HSE06@PBE predicts that zinc blende Si0.5Ge0.5 has a computed bandgap energy of 1.1 eV. Experimentally, Si0.5Ge0.5 (alloy, amorphous) has an optical gap of 1.45 eV (film, hydrogenated a-Si,Ge:H, about 50 at.% Ge, glow discharge, Tauc plot). DFT-LDA gives tetragonal magnesium titanate (space group I4/mcm, No. 140) a computed bandgap energy of 2.1 eV. Experiment gives MgTiO3 (geikielite, R-3) a band gap of 3.7 eV. PBEsol+D3 gives trigonal InBNP (space group P3m1, No. 156) a computed bandgap energy of 0.0 eV. DFT (PBEsol) predicts that a sheet of HfTiSe2Te2 (+2.4% uniaxial strain in its plane, at right angles to a shortest lattice vector) has a computed bandgap energy of 0.0 eV. B3LYP predicts that h-scandium nitride (space group P6_3/mmc, No. 194) has a computed bandgap energy of 1.9 eV. In the lab, ScN (rock salt, Fm-3m) shows a band gap of 1.2 eV (ARPES). WC gives matlockite (PbFCl) (+3% biaxial strain in the (001) plane) a computed bandgap energy of 3.3 eV. In experiments on unstrained PbFCl (P4/nmm), the band gap is 5.2 eV (single crystal, reflection spectroscopy). PBE0 predicts that tetragonal In5NAs4 (space group I-4m2, No. 119) has a computed bandgap energy of 0.5 eV. GW (G₀W₀@PBE) gives rutile-type zirconia (space group P4_2/mnm, No. 136) (+3.6% biaxial strain in the (001) plane) a computed bandgap energy of 4.9 eV. In the lab, unstrained ZrO2 (phase not stated) shows a band gap of 6.0 eV (298 K). HSE06@PBE predicts that trigonal ordered GaSe0.75S0.25 (space group P3m1, No. 156) has a computed bandgap energy of 1.7 eV. HSE06 hybrid DFT predicts that cubic SrZrO3 (space group Pm-3m) (at 4.5 GPa) has a computed bandgap energy of 4.9 eV. WC gives CaYAsS (space group P4/mmm) a computed bandgap energy of 0.0 eV. rVV10 gives orthorhombic silver tellurite (space group Pma2, No. 28) a computed bandgap energy of 1.5 eV. r2SCAN meta-GGA predicts that tetragonal TaVSe5 (space group I4mm, No. 107) (at 3 GPa) has a computed bandgap energy of 0.0 eV. SCAN predicts that trigonal AgIn (space group P3m1, No. 156) (+2.4% biaxial strain in the (0001) plane) has a computed bandgap energy of 0.0 eV. DFT (PBE) predicts that monoclinic Ti4NiCu3Al4 (space group Pm, No. 6) (-0.75% biaxial strain in the (001) plane) has a computed bandgap energy of 0.0 eV. DFT-LDA predicts that orthorhombic bismuth selenide (space group Pnma, No. 62) (at 3 GPa) has a computed bandgap energy of 0.7 eV. In experiments on Bi2Se3 (tetradymite, R-3m) at ambient pressure, the band gap is 0.27 eV (298 K). HSE06 hybrid DFT predicts that Sn2SSe3 (space group Pm) (+2.4% uniaxial strain along [001], other dimensions held) (remark: doubtful: the k-points may have missed a band edge, or a crossing of bands) has a computed bandgap energy of 1.2 eV. DFT-LDA predicts that Y3ScO6 (space group R3) (+0.5% biaxial strain in the (10-10) plane) has a computed bandgap energy of 4.5 eV. TASK predicts that Cu2O (space group Pn-3m) (-0.75% biaxial strain in the (001) plane) has a computed bandgap energy of 1.0 eV. Experimentally, unstrained Cu2O (Pn-3m) has a band gap of 2.17 eV (300 K, direct). LAK predicts that monoclinic lead metagermanate (space group Cm, No. 8) (-1% uniaxial strain along [100]) has a computed bandgap energy of 0.4 eV. Measurements on PbGeO3 (phase not stated) find an optical gap of 3.94 eV (powder, nanostructure, flower-like microstructures of nanorods 100-300 nm wide, optical absorption edge). r2SCAN meta-GGA gives SnC3O8 (space group C2) (on the lattice of GeC3O8) a computed bandgap energy of 3.8 eV. AM05 predicts that BeCo2O3 (space group Imm2) (-2% biaxial strain in the (001) plane) has a computed bandgap energy of 0.0 eV. revPBE gives tetragonal BaNi2P2 (space group I4/mmm, No. 139) a computed bandgap energy of 0.0 eV. In experiments on it, the band gap is 0 eV (a metal, no gap). r2SCAN meta-GGA gives H2HfTeO6 (space group R-3) a computed bandgap energy of 3.6 eV.